Relaxed structures from a DFT study of K on Ba's site in BaTiO3 (R3m)

They can include metastable forms and reference structures, such as a clean host or a free molecule. Learned potentials proposed many of the starting structures, and made any amorphous part.

A periodic cell (Ba11KO36Ti12, charge -1), relaxed in r2SCAN:
60
Lattice="-5.6797 6.5584 -4.6628 2.8399 8.198 4.6628 5.6797 6.5584 -4.6628" pbc="T T T"
O -2.838 9.805 -6.896
O 2.838 9.81 -6.894
O -1.403 12.304 -6.893
O 1.412 12.306 -6.894
O 0.003 14.749 -6.898
O 1.455 17.228 -6.898
Ti 0.001 13.107 -5.947
Ba 0 6.559 -4.658
Ba -2.84 11.469 -4.66
Ba 2.846 11.471 -4.656
Ba 0.003 16.393 -4.665
O -2.817 6.539 -4.576
O 2.82 6.533 -4.573
O -4.27 9.045 -4.584
O -1.389 9.037 -4.563
O 1.395 9.04 -4.563
O 4.276 9.045 -4.578
O 0.003 11.462 -4.577
O 1.451 13.953 -4.571
O 4.237 13.951 -4.567
O 2.845 16.37 -4.565
O 1.391 18.851 -4.584
Ti 0.001 9.838 -3.576
Ti 5.686 9.789 -3.592
Ti 2.836 14.753 -3.57
Ba -2.845 8.197 -2.337
Ba 2.848 8.192 -2.338
O -2.837 13.087 -2.266
Ba -0.01 13.117 -2.332
Ba 5.691 13.109 -2.329
O -1.387 15.592 -2.269
Ba 2.839 18.032 -2.337
O -1.392 5.757 -2.23
O 1.399 5.756 -2.238
O 0.004 8.178 -2.234
O -1.44 10.676 -2.24
O 1.443 10.676 -2.235
O 4.23 10.674 -2.236
O 2.841 13.095 -2.235
O 1.395 15.587 -2.24
O 4.285 15.586 -2.232
Ti 0.005 6.549 -1.24
Ti -2.844 11.499 -1.244
Ti 2.842 11.47 -1.235
Ti -0.032 16.377 -1.247
Ti 5.708 16.38 -1.25
Ba -0.002 9.837 0.003
O 0.003 4.894 0.095
O 1.446 7.392 0.09
O 4.232 7.399 0.084
O 2.838 9.815 0.09
O -1.387 12.295 0.086
O 1.395 12.316 0.092
O 4.284 12.31 0.093
Ti 2.843 8.186 1.102
Ti -0.032 13.133 1.066
Ti 5.71 13.131 1.066
Ba 2.836 11.473 2.333
O 1.386 9.036 2.396
K 2.839 8.191 4.644

A periodic cell (Ba11KO36Ti12, charge +1), relaxed in r2SCAN with forces of up to 0.17 eV/Å left:
60
Lattice="-5.6797 6.5584 -4.6628 2.8399 8.198 4.6628 5.6797 6.5584 -4.6628" pbc="T T T"
Ba -0.02 9.872 -6.984
O -2.795 9.805 -6.934
O 2.811 9.825 -6.927
O 1.412 12.301 -6.913
O 0.002 14.748 -6.911
O -1.42 12.285 -6.763
O 1.461 17.276 -6.82
Ti -0.022 13.106 -5.951
K -5.584 6.634 -4.674
O -2.82 6.565 -4.597
O 1.457 8.917 -4.565
O -1.362 9.011 -4.574
O 4.259 9.016 -4.591
O -4.254 9.065 -4.579
O 0.064 11.395 -4.553
Ba -2.844 11.468 -4.608
Ba 2.834 11.495 -4.641
O -1.406 13.972 -4.562
O 1.476 13.979 -4.56
O 4.253 13.969 -4.595
O 2.819 16.444 -4.524
Ti 0.044 9.778 -3.601
Ti 5.657 9.777 -3.598
Ti 2.797 14.799 -3.544
Ti 2.586 4.774 -3.283
Ba 0.032 13.108 -2.354
Ba 5.666 13.099 -2.358
O 1.395 5.757 -2.256
Ba -2.873 8.196 -2.324
Ba 2.87 8.155 -2.311
O -1.413 10.646 -2.263
O -2.786 13.082 -2.282
O -1.402 5.757 -2.229
O 0.007 8.154 -2.232
O 1.455 10.636 -2.235
O 4.236 10.66 -2.236
O 2.848 13.082 -2.228
O -1.367 15.606 -2.244
O 1.415 15.58 -2.238
O 4.307 15.568 -2.199
Ti -2.715 11.475 -1.317
Ti 5.709 16.46 -1.321
Ti -0.112 6.595 -1.179
Ti 2.843 11.434 -1.242
Ti -0.041 16.279 -1.181
Ba 0.021 9.827 -0.01
Ba 5.66 9.812 0.001
O 6.849 13.018 0.033
Ba 2.814 14.721 0.004
O -0.007 4.874 0.092
O 1.457 7.37 0.089
O 2.839 9.796 0.08
O -1.452 12.314 0.078
O 1.332 12.323 0.105
O 6.064 14.325 0.074
O 4.211 12.263 0.163
Ti 2.834 8.164 1.099
Ti -0.073 13.124 1.064
O 1.395 9.053 2.378
Ba 2.774 11.424 2.364

A periodic cell (Ba11KO36Ti12, charge +1), relaxed in r2SCAN with forces of up to 0.20 eV/Å left:
60
Lattice="-5.6797 6.5584 -4.6628 2.8399 8.198 4.6628 5.6797 6.5584 -4.6628" pbc="T T T"
K 0.008 13.096 -9.311
Ba -0.054 9.862 -6.977
O -2.829 9.75 -6.9
O 2.847 9.814 -6.869
O -1.378 12.282 -6.935
O 1.436 12.29 -6.908
O 0.009 14.732 -6.904
O 1.449 17.204 -6.896
Ti -0.02 13.087 -5.981
Ti 2.656 8.343 -5.713
Ba -2.872 11.386 -4.696
O -2.805 6.52 -4.569
O 2.905 6.535 -4.643
Ba -0.04 6.583 -4.608
O -4.284 9 -4.589
O -1.376 9.021 -4.551
O 1.423 9.009 -4.579
O 4.273 8.979 -4.616
O 0.017 11.438 -4.579
Ba 2.833 11.512 -4.638
O -1.369 13.881 -4.638
O 4.296 13.942 -4.587
O 1.485 13.97 -4.563
O 2.84 16.392 -4.589
O 1.43 18.805 -4.63
Ti 2.778 5.013 -3.557
Ti 5.671 9.739 -3.588
Ti -0.142 9.925 -3.481
Ti 2.768 14.783 -3.528
Ba 0.039 3.414 -2.267
O 1.492 5.746 -2.323
Ba -2.864 8.172 -2.328
Ba 2.828 8.195 -2.297
O -1.428 10.665 -2.301
Ba 0.006 13.095 -2.286
O 2.851 13.117 -2.253
Ba 5.643 13.082 -2.302
O -1.311 15.489 -2.265
O 1.482 15.568 -2.257
O -1.357 5.768 -2.214
O 0.034 8.174 -2.213
O 1.44 10.684 -2.22
O -2.864 13.104 -2.249
O 4.397 15.585 -2.25
O 4.168 10.629 -2.133
Ti -0.07 6.632 -1.167
Ti 2.783 11.581 -1.232
Ti -0.065 16.338 -1.243
Ti -2.982 11.456 -1.104
Ba 5.63 9.837 0.041
Ba -0.095 9.875 -0.023
O -0.016 4.839 0.142
O 1.494 7.257 0.073
O -1.39 12.296 0.084
O 1.417 12.308 0.09
O 4.288 12.325 0.081
O 2.709 9.753 0.316
Ti 2.933 7.856 1.125
Ti -0.067 13.129 1.093
O 1.891 9.435 1.555

A periodic cell (Ba11KO36Ti12, charge +1), relaxed in r2SCAN with forces of up to 0.27 eV/Å left:
60
Lattice="-5.6797 6.5584 -4.6628 2.8399 8.198 4.6628 5.6797 6.5584 -4.6628" pbc="T T T"
O -2.822 9.82 -6.902
O 2.848 9.787 -6.899
Ba 0.062 9.857 -6.862
O -1.38 12.263 -6.941
O 1.421 12.313 -6.909
O 0.005 14.744 -6.911
Ti 0 13.106 -5.982
Ba 2.829 11.471 -4.654
O -2.809 6.581 -4.585
Ba -0.022 6.579 -4.604
O -1.371 9.043 -4.559
O 4.269 9.026 -4.601
O 0.025 11.463 -4.558
O 1.49 14.022 -4.573
O 4.246 14.033 -4.593
O 2.55 16.877 -4.558
O 1.426 9.003 -4.549
O 1.769 18.2 -4.523
Ti 0.014 9.824 -3.574
Ti 5.678 9.812 -3.619
Ti 2.666 4.994 -3.388
Ti 2.766 14.619 -3.315
O -4.19 10.698 -2.38
Ba -0.038 3.277 -2.312
O 1.43 5.733 -2.286
Ba -2.876 8.182 -2.341
Ba 2.861 8.183 -2.35
O -1.387 10.63 -2.274
Ba 0.001 13.135 -2.338
O 2.843 13.141 -2.268
Ba 5.658 13.11 -2.282
O -1.385 15.607 -2.284
O 4.25 15.587 -2.277
O -1.384 5.786 -2.216
O 0.026 8.175 -2.22
O 1.455 10.688 -2.226
O 4.226 10.684 -2.243
O 1.429 15.571 -2.248
Ti -2.777 11.52 -1.463
Ti 2.823 11.358 -1.153
Ti -0.076 16.388 -1.24
Ti 5.734 16.38 -1.241
Ti -0.152 6.652 -1.136
Ba 2.844 4.915 -0.059
O 1.401 2.478 0.042
Ba 5.606 9.771 0.004
Ba -0.032 9.868 0.032
O -1.309 12.351 0.005
O -0.02 4.906 0.078
O 1.436 7.395 0.086
O 4.202 7.391 0.07
O 2.804 9.852 0.052
O 1.446 12.343 0.086
O 4.357 12.276 0.092
O 5.743 14.625 0.075
Ti -0.045 13.155 1.031
Ti 2.81 8.152 1.102
O 2.821 6.607 2.368
O 1.387 9.037 2.372
K 2.839 8.199 4.658

A periodic cell (Ba25KO78Ti26, charge -1), relaxed in r2SCAN:
130
Lattice="-2.8399 11.4772 -4.6628 -8.5196 -1.6396 -9.3255 -5.6797 6.5584 9.3255" pbc="T T T"
O -9.918 4.106 -11.561
O -9.951 9.022 -11.564
Ti -11.359 9.833 -10.631
Ba -8.518 8.196 -9.331
O -8.521 3.244 -9.231
O -9.962 5.747 -9.232
O -11.357 8.168 -9.24
O -12.808 10.673 -9.236
O -9.91 10.674 -9.237
O -7.12 10.672 -9.232
O -14.204 13.093 -9.232
Ti -8.521 1.586 -8.27
Ti -11.357 6.558 -8.253
Ti -8.516 11.475 -8.247
Ba -8.52 4.905 -6.999
Ba -11.357 9.839 -7.005
Ba -5.667 9.844 -6.994
O -8.519 -0.012 -6.902
O -9.972 2.466 -6.897
O -7.07 2.468 -6.897
O -11.359 4.891 -6.903
O -5.681 4.893 -6.898
O -12.8 7.393 -6.904
O -9.911 7.393 -6.901
O -7.121 7.391 -6.9
O -8.517 9.812 -6.903
O -12.757 12.312 -6.901
O -9.966 12.311 -6.898
Ti -11.361 3.271 -5.915
Ti -5.683 3.271 -5.915
Ti -8.509 8.199 -5.911
Ti -11.366 13.119 -5.908
Ba -8.521 1.633 -4.665
Ba -11.358 6.554 -4.665
Ba -5.674 6.558 -4.664
Ba -14.203 11.478 -4.663
Ba -8.517 11.477 -4.665
O -5.678 1.616 -4.57
O -9.915 4.111 -4.569
O -7.124 4.11 -4.566
O -4.235 4.11 -4.566
O -8.518 6.532 -4.57
O -12.755 9.029 -4.571
O -9.962 9.03 -4.569
O -7.072 9.033 -4.571
O -4.286 9.014 -4.583
O -11.362 11.449 -4.568
O -5.696 11.454 -4.583
O -15.592 13.935 -4.582
O -12.809 13.951 -4.571
O -9.922 13.951 -4.568
Ti -8.523 4.917 -3.579
Ti -2.836 4.915 -3.579
Ti -11.361 9.827 -3.578
Ti -5.641 9.857 -3.61
Ti -14.238 14.777 -3.607
Ba -11.373 3.284 -2.33
Ba -5.671 3.271 -2.328
O -12.751 5.755 -2.266
Ba -14.199 8.182 -2.327
Ba -8.519 8.196 -2.333
Ba -2.837 8.205 -2.349
Ba -11.371 13.118 -2.334
Ba -5.669 13.106 -2.345
O -4.235 0.831 -2.238
O -2.837 3.249 -2.238
O -8.522 3.254 -2.239
O -4.28 5.748 -2.233
O -9.964 5.751 -2.239
O -7.076 5.75 -2.237
O -11.361 8.171 -2.241
O -5.674 8.166 -2.237
O -12.802 10.665 -2.238
O -9.919 10.669 -2.237
O -7.126 10.676 -2.236
O -4.248 10.662 -2.238
O -14.204 13.082 -2.234
O -8.525 13.092 -2.235
O -12.755 15.597 -2.237
Ti -2.803 1.614 -1.254
Ti -11.397 6.535 -1.253
Ti -5.676 6.559 -1.254
Ti -8.518 11.47 -1.254
Ti -14.201 11.468 -1.25
Ba -8.525 4.919 -0.002
Ba -2.836 4.91 -0.001
Ba -11.364 9.831 -0.001
Ba -5.677 9.838 -0.006
Ba -8.521 14.755 0
O -4.29 2.474 0.101
O -1.409 2.479 0.081
O -11.344 4.897 0.079
O -5.682 4.893 0.096
O -12.79 7.399 0.08
O -9.911 7.397 0.098
O -7.12 7.394 0.094
O -4.235 7.39 0.093
O -8.519 9.816 0.095
O -12.755 12.309 0.098
O -9.965 12.308 0.097
O -7.081 12.311 0.094
O -11.361 14.731 0.094
Ti -5.678 3.275 1.08
Ti -8.525 8.195 1.078
Ti -11.355 13.115 1.085
Ti -5.682 13.114 1.078
Ba -11.37 6.548 2.316
Ba -5.678 6.555 2.335
Ba -8.52 11.486 2.339
O -7.126 4.112 2.425
O -4.241 4.109 2.426
O -8.52 6.537 2.424
O -9.96 9.031 2.426
O -7.073 9.034 2.425
O -5.678 11.451 2.425
O -9.916 13.953 2.424
O -7.124 13.951 2.426
O -8.52 16.366 2.397
Ti -8.523 4.918 3.409
Ti -5.678 9.832 3.415
Ti -8.518 14.795 3.412
Ba -8.518 8.196 4.664
O -5.678 8.173 4.749
O -7.075 5.753 4.752
O -4.285 5.752 4.753
O -7.118 10.667 4.757
O -8.519 13.083 4.764
Ti -5.679 6.553 5.761
O -7.126 7.392 7.06
K -5.68 6.555 9.302

A periodic cell (Ba25KO78Ti26, charge +1), relaxed in r2SCAN:
130
Lattice="-2.8399 11.4772 -4.6628 -8.5196 -1.6396 -9.3255 -5.6797 6.5584 9.3255" pbc="T T T"
O -9.939 4.118 -11.557
O -9.963 9.007 -11.559
Ti -11.378 9.821 -10.605
Ba -8.534 8.198 -9.32
O -8.541 3.223 -9.222
O -9.965 5.739 -9.225
O -11.342 8.153 -9.192
O -12.785 10.677 -9.205
O -9.899 10.673 -9.209
O -7.121 10.669 -9.223
O -14.203 13.075 -9.233
Ti -8.535 1.578 -8.256
Ti -11.363 6.545 -8.231
Ti -8.522 11.465 -8.237
Ba -8.536 4.885 -6.987
Ba -11.36 9.827 -6.982
Ba -5.688 9.841 -7.016
O -8.535 -0.023 -6.896
O -9.979 2.448 -6.895
O -7.074 2.464 -6.885
O -11.363 4.872 -6.894
O -5.681 4.892 -6.891
O -12.81 7.387 -6.885
O -9.916 7.37 -6.874
O -7.116 7.375 -6.881
O -8.516 9.79 -6.868
O -12.763 12.309 -6.888
O -9.967 12.302 -6.879
Ti -11.367 3.255 -5.907
Ti -5.692 3.265 -5.908
Ti -8.545 8.177 -5.888
Ti -11.376 13.102 -5.905
Ba -8.514 1.629 -4.659
Ba -11.375 6.537 -4.652
Ba -8.569 11.454 -4.655
O -9.917 4.09 -4.561
O -7.122 4.109 -4.555
O -4.24 4.141 -4.557
Ba -5.718 6.514 -4.648
O -12.77 9.033 -4.556
O -9.984 9.016 -4.55
O -4.513 9.728 -4.601
O -5.297 11.025 -4.577
O -11.359 11.448 -4.551
Ba -14.185 11.478 -4.644
O -15.65 13.936 -4.584
O -12.841 13.949 -4.557
O -5.665 1.614 -4.544
O -8.535 6.509 -4.548
O -7.153 8.975 -4.474
O -9.904 13.943 -4.549
Ti -8.542 4.896 -3.571
Ti -2.854 4.975 -3.594
Ti -11.382 9.812 -3.563
Ti -14.263 14.779 -3.593
Ti -5.945 9.686 -3.254
Ba -5.69 3.244 -2.326
Ba -11.349 3.295 -2.335
O -2.846 3.274 -2.255
O -12.75 5.76 -2.262
Ba -8.628 8.126 -2.264
Ba -14.184 8.2 -2.331
Ba -2.845 8.229 -2.296
Ba -11.41 13.126 -2.328
Ba -5.652 13.086 -2.313
O -4.202 0.813 -2.164
O -8.519 3.245 -2.221
O -9.976 5.737 -2.222
O -7.073 5.741 -2.206
O -4.292 5.746 -2.213
O -11.375 8.174 -2.224
O -5.659 8.152 -2.247
O -12.817 10.671 -2.223
O -9.925 10.678 -2.203
O -7.139 10.69 -2.241
O -14.225 13.081 -2.225
O -8.538 13.09 -2.226
O -12.767 15.594 -2.228
O -4.28 10.642 -2.078
Ti -2.771 1.722 -1.319
Ti -5.686 6.431 -1.158
Ti -11.422 6.521 -1.236
Ti -14.229 11.471 -1.246
Ti -8.631 11.515 -1.152
Ba -8.544 4.893 0.022
Ba -2.827 4.913 0.029
K -14.095 4.991 -0.016
Ba -11.397 9.821 0.023
Ba -8.527 14.771 -0.008
O -4.259 2.385 0.136
O -1.436 2.446 0.079
O -11.357 4.896 0.089
O -5.661 4.878 0.084
O -12.801 7.397 0.09
O -9.918 7.392 0.122
O -7.123 7.382 0.105
O -4.244 7.381 0.108
O -8.525 9.814 0.099
Ba -5.691 9.821 0.096
O -12.75 12.311 0.121
O -9.941 12.305 0.105
O -7.073 12.3 0.094
O -11.361 14.709 0.109
Ti -5.667 3.212 1.118
Ti -8.538 8.186 1.099
Ti -11.41 13.129 1.125
Ti -5.656 13.091 1.069
Ba -11.383 6.543 2.334
Ba -8.53 11.47 2.349
O -7.129 4.103 2.426
O -4.246 4.089 2.423
O -8.525 6.533 2.43
Ba -5.684 6.544 2.361
O -9.964 9.031 2.436
O -7.083 9.036 2.448
O -5.682 11.45 2.437
O -7.106 13.935 2.407
O -8.488 16.364 2.378
O -9.918 13.995 2.501
Ti -8.402 14.771 3.341
Ti -8.532 4.92 3.408
Ti -5.679 9.823 3.437
Ba -8.522 8.2 4.649
O -7.082 5.753 4.755
O -4.289 5.754 4.751
O -5.687 8.186 4.757
O -7.148 10.725 4.765
O -8.583 13.186 4.79
Ti -5.69 6.55 5.763
O -7.116 7.422 7.043

A periodic cell (Ba11KO36Ti12, charge +1), relaxed in HSE06:
60
Lattice="-5.6797 6.5584 -4.6628 2.8399 8.198 4.6628 5.6797 6.5584 -4.6628" pbc="T T T"
Ba -0.019 9.875 -6.981
O -2.792 9.806 -6.931
O 2.797 9.821 -6.92
O 1.409 12.308 -6.897
O 0.002 14.74 -6.895
O 1.491 17.286 -6.781
O -1.404 12.295 -6.736
Ti -0.013 13.11 -5.984
K -5.601 6.635 -4.697
Ba 2.837 11.495 -4.653
O -2.82 6.559 -4.596
O -1.339 9.018 -4.558
O 4.268 9.038 -4.582
Ba -2.847 11.464 -4.618
O 4.257 13.974 -4.581
O 1.455 8.915 -4.544
O 0.079 11.378 -4.542
O -1.411 13.979 -4.543
O 1.5 13.988 -4.542
O 2.835 16.422 -4.502
Ti 0.051 9.781 -3.633
Ti 5.655 9.785 -3.638
Ti 2.818 14.806 -3.586
Ti 2.538 4.753 -3.287
Ba -2.879 8.204 -2.353
Ba 0.05 13.099 -2.384
Ba 5.68 13.101 -2.359
Ba 2.875 8.161 -2.321
O -1.399 10.644 -2.261
O -2.764 13.062 -2.284
O -1.392 5.776 -2.206
O 1.389 5.754 -2.242
O 0.007 8.139 -2.212
O 1.472 10.636 -2.216
O 4.235 10.664 -2.211
O 2.854 13.06 -2.205
O -1.342 15.62 -2.237
O 1.404 15.584 -2.223
O 4.308 15.574 -2.182
Ti -2.69 11.48 -1.355
Ti 2.851 11.432 -1.283
Ti 5.694 16.467 -1.349
Ti -0.119 6.606 -1.212
Ti -0.032 16.27 -1.221
Ba 0.034 9.822 -0.025
Ba 5.657 9.787 -0.023
Ba 2.795 14.722 -0.017
O 1.417 2.524 0.096
O -0.01 4.865 0.116
O 1.477 7.374 0.106
O 2.838 9.781 0.101
O -1.45 12.309 0.086
O 1.305 12.332 0.126
O 6.792 13.047 0.051
O 6.022 14.301 0.098
O 4.187 12.247 0.199
Ti -0.088 13.125 1.021
Ti 2.839 8.164 1.055
O 1.37 9.074 2.391
Ba 2.743 11.416 2.356

A periodic cell (Ba11KO36Ti12, charge -1), relaxed in HSE06:
60
Lattice="-5.6797 6.5584 -4.6628 2.8399 8.198 4.6628 5.6797 6.5584 -4.6628" pbc="T T T"
O -2.835 9.791 -6.876
O 2.837 9.794 -6.873
O -1.395 12.308 -6.877
O 1.401 12.312 -6.876
O 0.003 14.739 -6.88
O 1.466 17.236 -6.877
Ti 0 13.108 -5.989
Ba 2.845 11.471 -4.677
O -2.814 6.523 -4.56
O 2.816 6.517 -4.556
O 4.283 9.057 -4.56
O 0.001 11.445 -4.556
O 1.462 13.96 -4.55
O -1.379 9.042 -4.539
O 1.382 9.045 -4.536
O 4.229 13.957 -4.543
O 2.845 16.355 -4.541
Ti -0.003 9.837 -3.61
Ti 5.682 9.791 -3.634
Ti 2.838 14.753 -3.609
Ba -2.843 8.201 -2.355
Ba 2.847 8.193 -2.357
Ba -0.009 13.119 -2.354
Ba 2.842 18.031 -2.352
O -2.838 13.068 -2.26
Ba 5.69 13.11 -2.349
O -1.371 15.6 -2.259
O -1.382 5.766 -2.209
O 1.386 5.764 -2.213
O 0.001 8.164 -2.209
O -1.449 10.684 -2.216
O 1.454 10.683 -2.212
O 4.217 10.68 -2.212
O 2.84 13.082 -2.216
O 1.388 15.591 -2.218
O 4.296 15.592 -2.211
Ti 0 6.549 -1.276
Ti -2.842 11.506 -1.289
Ti 2.841 11.474 -1.273
Ti -0.03 16.374 -1.29
Ti 5.71 16.377 -1.289
Ba 2.838 4.911 -0.018
Ba -0.001 9.841 -0.016
Ba 5.684 9.84 -0.02
Ba 2.84 14.755 -0.014
O 1.401 2.5 0.098
O 0.003 4.88 0.115
O 1.457 7.399 0.111
O 4.22 7.406 0.101
O 2.839 9.804 0.111
O -1.372 12.295 0.102
O 1.385 12.321 0.117
O 4.296 12.315 0.115
O 7.057 12.292 0.097
Ti -0.032 13.13 1.029
Ti 5.71 13.127 1.027
Ti 2.842 8.19 1.056
Ba 2.838 11.474 2.311
O 1.372 9.046 2.406
K 2.84 8.193 4.623

A periodic cell (Ba11KO36Ti12, net moment 1 μB), relaxed in HSE06 with forces of up to 0.15 eV/Å left:
60
Lattice="-5.6797 6.5584 -4.6628 2.8399 8.198 4.6628 5.6797 6.5584 -4.6628" pbc="T T T"
Ba -0.003 9.836 -6.989
O -2.845 9.786 -6.873
O 2.834 9.792 -6.89
O -1.4 12.313 -6.878
O 1.397 12.315 -6.877
O 0.006 14.749 -6.871
O 1.493 17.277 -6.874
Ti -0.006 13.107 -5.991
K 5.673 6.583 -4.656
Ba -2.835 11.446 -4.693
Ba 2.846 11.456 -4.696
O -2.821 6.522 -4.57
O 2.824 6.52 -4.571
O 4.286 9.061 -4.567
O -0.002 11.442 -4.555
O 2.844 16.397 -4.576
O 1.391 18.853 -4.565
O -1.381 9.036 -4.536
O 1.38 9.045 -4.542
O 1.475 13.969 -4.546
O 4.219 13.968 -4.539
Ti 0.002 9.829 -3.614
Ti 5.68 9.794 -3.645
Ti 2.842 14.667 -3.561
Ba -2.843 8.159 -2.366
Ba 2.853 8.186 -2.374
Ba -0.011 13.105 -2.354
Ba 5.697 13.107 -2.338
O -1.396 15.591 -2.262
O -1.377 5.769 -2.218
O 1.393 5.768 -2.222
O 0.01 8.168 -2.199
O -1.463 10.695 -2.201
O 1.463 10.697 -2.223
O 4.217 10.699 -2.222
O -2.842 13.129 -2.226
O 2.84 13.119 -2.248
O 1.381 15.596 -2.228
O 4.297 15.598 -2.226
Ti 0.01 6.539 -1.282
Ti 2.844 11.468 -1.284
Ti -0.034 16.366 -1.292
Ti 5.713 16.377 -1.301
Ti -2.829 11.302 -1.126
Ba 0.015 9.829 -0.01
Ba 5.675 9.834 -0.011
Ba 2.842 14.76 -0.011
O 1.403 2.5 0.101
O 0.005 4.885 0.107
O 1.478 7.391 0.139
O 4.217 7.414 0.113
O 2.84 9.836 0.074
O -1.396 12.307 0.081
O 1.377 12.33 0.1
O 4.298 12.324 0.101
Ti 2.852 8.259 1.03
Ti -0.034 13.131 1.015
Ti 5.713 13.133 1.015
Ba 2.84 11.493 2.31
O 1.388 9.055 2.393

A periodic cell (Ba11KO36Ti12, charge +1), relaxed in DD-RSH-CAM with forces of up to 0.10 eV/Å left:
60
Lattice="-5.6797 6.5584 -4.6628 2.8399 8.198 4.6628 5.6797 6.5584 -4.6628" pbc="T T T"
Ba -0.027 9.878 -6.983
O -2.805 9.804 -6.923
O 2.788 9.827 -6.927
O 1.402 12.313 -6.904
O 0 14.738 -6.897
O 1.517 17.293 -6.769
O -1.398 12.3 -6.725
Ti -0.011 13.112 -5.99
Ba 2.838 11.502 -4.656
Ba -0.015 16.342 -4.691
O -2.826 6.558 -4.602
O 1.453 8.923 -4.552
O -1.331 9.02 -4.556
O 4.263 9.043 -4.588
Ba -2.848 11.463 -4.618
O 4.263 13.974 -4.576
O 0.085 11.371 -4.542
O -1.411 13.984 -4.542
O 1.514 13.994 -4.541
O 2.854 16.41 -4.502
Ti 0.052 9.783 -3.635
Ti 5.646 9.779 -3.646
Ti 2.832 14.809 -3.59
Ti 2.519 4.743 -3.28
Ba -2.877 8.206 -2.358
Ba 0.064 13.102 -2.393
Ba 5.692 13.101 -2.355
Ba 2.874 8.16 -2.323
O -1.383 10.647 -2.268
O -2.755 13.058 -2.287
O 1.381 5.746 -2.234
O -1.388 5.787 -2.199
O 0.014 8.133 -2.21
O 1.485 10.637 -2.217
O 4.237 10.661 -2.206
O 2.863 13.05 -2.198
O -1.342 15.619 -2.239
O 1.397 15.588 -2.222
O 4.306 15.581 -2.182
Ti -2.666 11.481 -1.363
Ti 5.681 16.483 -1.356
Ti 2.859 11.428 -1.285
Ti -0.116 6.606 -1.214
Ti -0.038 16.269 -1.227
K 0.059 0.07 -0.046
Ba 0.045 9.82 -0.031
Ba 2.787 14.724 -0.021
O 1.405 2.52 0.098
O -0.013 4.855 0.124
O 1.487 7.376 0.113
O 2.839 9.775 0.103
O -1.45 12.31 0.078
O 1.291 12.341 0.129
O 6.768 13.04 0.075
O 6.002 14.282 0.121
O 4.178 12.241 0.209
Ti -0.097 13.129 1.014
Ti 2.847 8.163 1.053
O 1.355 9.084 2.395
Ba 2.733 11.414 2.352

A periodic cell (Ba11KO36Ti12, charge -1), relaxed in DD-RSH-CAM:
60
Lattice="-5.6797 6.5584 -4.6628 2.8399 8.198 4.6628 5.6797 6.5584 -4.6628" pbc="T T T"
O -2.835 9.784 -6.874
O 2.837 9.787 -6.871
O -1.39 12.31 -6.878
O 1.397 12.314 -6.876
O 0.003 14.733 -6.881
O 1.472 17.239 -6.874
Ti 0.001 13.108 -5.994
Ba 2.845 11.47 -4.679
O -2.814 6.517 -4.56
O 2.816 6.511 -4.556
O 4.287 9.059 -4.559
O 0.001 11.438 -4.554
O -1.374 9.045 -4.534
O 1.377 9.048 -4.531
O 1.469 13.962 -4.549
O 4.224 13.958 -4.539
O 2.846 16.349 -4.536
Ti -0.003 9.838 -3.611
Ti 5.682 9.791 -3.638
Ti 2.839 14.753 -3.61
Ba -2.843 8.203 -2.357
Ba 2.846 8.193 -2.359
Ba -0.01 13.119 -2.359
Ba 5.691 13.109 -2.352
Ba 2.842 18.029 -2.353
O -2.837 13.062 -2.261
O -1.366 15.603 -2.261
O -1.377 5.77 -2.205
O 1.38 5.768 -2.21
O 0.001 8.159 -2.205
O -1.453 10.688 -2.213
O 1.458 10.687 -2.209
O 4.211 10.682 -2.208
O 2.84 13.076 -2.212
O 1.383 15.592 -2.216
O 4.301 15.593 -2.208
Ti 0.001 6.551 -1.278
Ti -2.841 11.508 -1.292
Ti 2.84 11.475 -1.275
Ti -0.03 16.374 -1.293
Ti 5.711 16.377 -1.291
Ba 2.839 4.911 -0.02
Ba -0.001 9.841 -0.017
Ba 5.684 9.839 -0.024
Ba 2.84 14.757 -0.015
O 1.397 2.501 0.098
O 0.003 4.872 0.116
O 1.461 7.402 0.114
O 4.213 7.41 0.103
O 2.838 9.799 0.114
O -1.368 12.298 0.102
O 1.38 12.325 0.119
O 4.301 12.319 0.117
O 7.052 12.294 0.097
Ti -0.032 13.131 1.025
Ti 5.711 13.128 1.023
Ti 2.842 8.191 1.054
Ba 2.838 11.475 2.308
O 1.367 9.049 2.406
K 2.84 8.193 4.614

A periodic cell (Ba11KO36Ti12, net moment 1 μB), relaxed in DD-RSH-CAM with forces of up to 0.24 eV/Å left:
60
Lattice="-5.6797 6.5584 -4.6628 2.8399 8.198 4.6628 5.6797 6.5584 -4.6628" pbc="T T T"
Ba -0.003 9.833 -6.985
O -2.844 9.781 -6.868
O 2.837 9.784 -6.887
O -1.397 12.314 -6.878
O 1.39 12.314 -6.876
O 0.004 14.74 -6.873
O 1.501 17.271 -6.861
Ti -0.007 13.106 -5.996
K 5.674 6.586 -4.658
Ba -2.837 11.447 -4.694
Ba 2.847 11.454 -4.701
O -2.825 6.516 -4.571
O 2.828 6.514 -4.571
O 4.292 9.063 -4.568
O -0.004 11.436 -4.552
O 2.845 16.389 -4.569
O 1.391 18.851 -4.562
O -1.376 9.04 -4.53
O 1.373 9.049 -4.538
O 1.481 13.97 -4.542
O 4.214 13.969 -4.534
Ti 5.681 9.791 -3.65
Ti 0.001 9.831 -3.614
Ti 2.843 14.665 -3.561
Ba -2.844 8.153 -2.373
Ba 2.851 8.186 -2.383
Ba -0.011 13.106 -2.359
Ba 5.698 13.103 -2.346
O -1.395 15.598 -2.268
O -1.369 5.774 -2.214
O 1.389 5.773 -2.22
O 0.01 8.163 -2.198
O -1.471 10.696 -2.191
O 1.466 10.703 -2.222
O 4.21 10.702 -2.221
O -2.84 13.132 -2.217
O 2.84 13.116 -2.248
O 1.375 15.595 -2.225
O 4.304 15.598 -2.222
Ti 0.013 6.543 -1.284
Ti 2.843 11.47 -1.29
Ti -0.039 16.364 -1.299
Ti 5.718 16.374 -1.305
Ti -2.829 11.288 -1.116
Ba 0.015 9.829 -0.013
Ba 5.674 9.833 -0.013
Ba 2.841 14.762 -0.013
O 1.399 2.5 0.101
O 0.008 4.876 0.11
O 1.483 7.403 0.138
O 4.208 7.422 0.114
O 2.84 9.841 0.069
O -1.394 12.302 0.089
O 1.371 12.334 0.101
O 4.306 12.329 0.1
Ti 2.849 8.275 1.019
Ti -0.039 13.13 1.008
Ti 5.718 13.133 1.008
Ba 2.842 11.501 2.305
O 1.389 9.058 2.39
